As measured, GeO2 (rutile, P42/mnm) has a highest zone-centre phonon of 870 cm⁻¹ (single crystal, nonpolarized backscattering Raman). According to AM05, α-PbO2-type GeO$_2$ (remark: without LO-TO splitting) has an ω$_{max}$(Γ) of 772 cm^-1.
According to rVV10, HgCN$_2$ in P2$_1$/c (+2.4% uniaxial strain along [001], other dimensions held) has a min. optical phonon freq. at Γ (imag. as negative) of 32.34 cm^-1.
According to PBEsol, Cu$_2$CdGeS$_4$ in I$\bar{4}$2m has a hole eff. mass (directional harmonic avg.) of 0.211 m0, a G$_{Hill}$ of 29.61 GPa, an E$_{VRH}$ of 79.11 GPa, an elastic stiffness constant C$_{11}$ of 106.8 GPa and an elastic stiffness constant C$_{12}$ of 72.00 GPa.
At the r²SCAN+D3(BJ)-ATM level, VTiSiC3 in P3m1 (at 1.5 GPa) shows a volume per atom of 11.4 A^3/atom.
At the HSE06 level, OsPdP in F$\bar{4}$3m shows a volume per atom of 14.2 A^3/atom.
Measurements on CuCNS (rhombohedral beta-CuCNS, R3m) find a smallest direct gap of 3.84 eV (film, UV-vis absorption). At the HSE06 level, CuCNS in P6$_3$mc shows a calculated lowest direct bandgap of 3.613 eV.
According to LDA, BaCa$_2$P$_2$ in P$\bar{3}$m1 has a volume per atom of 28.9 A^3/atom.
According to r²SCAN+D3(BJ), ordered K$_{0.5}$Rb$_{0.5}$LiCdO$_2$ in Cm (remark: doubtful: it includes the strain energy of another functional's geometry) has a formation energy of -1.48 eV/atom.
At the LDA level, VNb4N5 in P-6m2 shows a formation energy of -1.55 eV/atom.
According to HISS, Mg$_2$AgZn$_2$Hg in C2/m (remark: without LO-TO splitting) has an ω$_{max}$(Γ) of 249 cm^-1.
According to PET-OMat-S (machine-learned potential), ordered CsNaS$_{0.5}$Te$_{0.5}$ in P4mm has an elastic stiffness constant C$_{44}$ of 7.83 GPa, a VRH Poisson's ratio of 0.267, a longitudinal wave speed c$_L$ in a polycrystal of 2.810 km/s, a S-wave velocity of the polycrystalline material of 1.584 km/s and a Debye temperature (elastic) of 158.5 K.
At the HSE06 level, CaNbB$_4$ in P6/mmm (remark: without LO-TO splitting) shows an ω$_{max}$(Γ) of 800 cm^-1.
At the r2SCAN level, Mg$_2$ScAg in P4mm (on the lattice of Mg2ScCu) shows a basal-plane ρ$_e$-ph at room temperature of 8.883 μΩ·cm, a phonon-limited resistivity along the c axis at room temperature of 10.31 μΩ·cm, a dimensionless electron–phonon coupling λ$_{el}$-ph of 0.243 and an average distance an electron travels between collisions at room temperature of 13.05 nm.
At the PBEsol level, LaWN$_2$ in P4/mmm shows a direction-averaged resistivity scaling figure of merit (ρ$_{0λ}$) of 11.33 10⁻¹⁶ Ω m², a basal-plane ρλ of 8.996 10⁻¹⁶ Ω m², an out-of-plane (c-axis) ρλ product of 23.52 10⁻¹⁶ Ω m², a VRH Poisson's ratio of 0.244, a longitudinal wave speed c$_L$ in a polycrystal of 5.975 km/s and a S-wave velocity of the polycrystalline material of 3.477 km/s.
At the LDA level, Nb$_2$CrMn in Fm$\bar{3}$m shows a min. optical phonon freq. at Γ (imag. as negative) of 241.8 cm^-1.
At the r2SCAN level, Ba2CaSnSe2S2 in P2/m shows a density ρ of 4.522 g/cc, a mean distance to the closest neighbouring atom of 3.052 angstrom, an a of 7.590 angstrom, a length of lattice vector b of 4.396 angstrom, a lattice parameter c of 7.652 angstrom and a β (conventional cell) of 109.5 deg.
At the HSE06 level, Zr$_3$Se$_4$Te$_2$ in P$\bar{3}$m1 (on the lattice of Sn3Se4Te2) shows a calculated lowest direct bandgap of 0.718 eV.
At the GW (G₀W₀@r²SCAN) level, Al$_3$NAs$_2$ in I$\bar{4}$m2 shows a calculated lowest direct bandgap of 1.167 eV.
Experimentally, CuGaSe2 (I-42d) has a volume of 21.76 Å³/atom (293 K, diffraction). According to PBEsol, chalcopyrite CuGaSe2 in I-42d has a volume per atom of 21.5 A^3/atom.
At the HSE06 level, ordered RbNa$_{0.5}$Li$_{0.5}$ZnO$_2$ in Cm shows a calculated energy gap of 3.31 eV.
According to PBEsol, CsK$_2$Nb$_3$O$_9$ in P3m1 has a Debye temperature (elastic) of 327.7 K.
At the PBEsol level, CoPdCu2In in P3m1 (on the lattice of CoPdAu2In) (remark: without LO-TO splitting) shows an ω$_{max}$(Γ) of 187 cm^-1.
At the PBEsol level, SrZn$_4$Si$_3$ in P4/mmm shows a density of states N(E) averaged over approximately E$_F$ ± 0.2 eV of 0.229 states/eV per atom, a G$_{Hill}$ of 36.91 GPa, an E$_{VRH}$ of 95.52 GPa, an elastic stiffness constant C$_{11}$ of 113.7 GPa, an elastic stiffness constant C$_{12}$ of 55.52 GPa and an elastic stiffness constant C$_{13}$ of 58.27 GPa.
At the HSE12 level, ZnC$_4$H$_4$O$_4$ in C2 shows a calculated energy gap of 7.46 eV.